DFT results

1. VZrHfN3 (Imm2), -2% equibiaxial strain in (001): SevenNet-l3i5 (machine-learned potential) energy relative to the unstrained cell 11.78 meV/atom, mean in-plane stress, positive in tension -8.794 GPa
2. AlGaAs2 (P3m1), +1.5% equibiaxial strain in (0001): PBEsol lattice constant a 4.071 Å, lattice constant c 19.67 Å, density 4.351 g/cm³, mean distance to the nearest neighbour 2.475 Å, shortest distance from As to its first shell of neighbours 2.474 Å, strain normal to the (0001) plane -0.663 %
3. Si5Ge7 (P3): LDA shear modulus (Hill average) 59.58 GPa, Young's modulus (Hill average) 144.4 GPa, elastic constant C11 172.1 GPa, elastic constant C12 46.80 GPa, elastic constant C13 28.92 GPa, elastic constant C33 199.0 GPa
4. Cd3Ni (Pm-3m): PBEsol density 9.625 g/cm³, mean distance to the nearest neighbour 2.891 Å, lattice constant a 4.088 Å, mean distance from the Ni site to its 12 nearest neighbours 2.891 Å
5. L10 FePt: PBEsol density of states within about 0.2 eV of the Fermi level 0.639 states/eV per atom, mean Fermi velocity 5.220 10⁵ m/s, spin polarisation near the Fermi level -35.91 %, largest spin moment on one atom 2.832 μB; vs experiment: ordered moment 2.8 μB (for Fe, by neutron diffraction, on a bulk sample)
6. NiCoRuSi6 (P3m1): PET-OMat-S (machine-learned potential) shear modulus (Hill average) 39.76 GPa, Young's modulus (Hill average) 109.7 GPa, elastic constant C11 195.1 GPa, elastic constant C12 117.6 GPa, elastic constant C13 130.7 GPa, elastic constant C33 221.5 GPa
7. Ti2ZrSr3O9 (P-3m1): rigid-ion Morse (force field) bulk modulus 170 GPa
8. Sn5C4Ge (R3m), P = 10 GPa: r2SCAN density of states within about 0.2 eV of the Fermi level 0.139 states/eV per atom
9. ZnHgS2 (P3m1): rSCAN formation energy -0.6 eV per atom
10. PbTiBa2O6 (Amm2), +0.75% equibiaxial strain in (001): MACE-MPA-0 (machine-learned potential) energy relative to the unstrained cell 1.077 meV/atom, mean in-plane stress, positive in tension 1.484 GPa
11. HfSSe (P3m1), +1% equibiaxial strain in (0001): MACE-MPA-0+D3(BJ) (machine-learned potential) lowest optical phonon at the zone centre (negative if imaginary) 123.9 cm⁻¹
12. cubic Laves phase Ir2Sr: r2SCAN (remark: without LO-TO splitting) highest zone-center phonon 188 cm⁻¹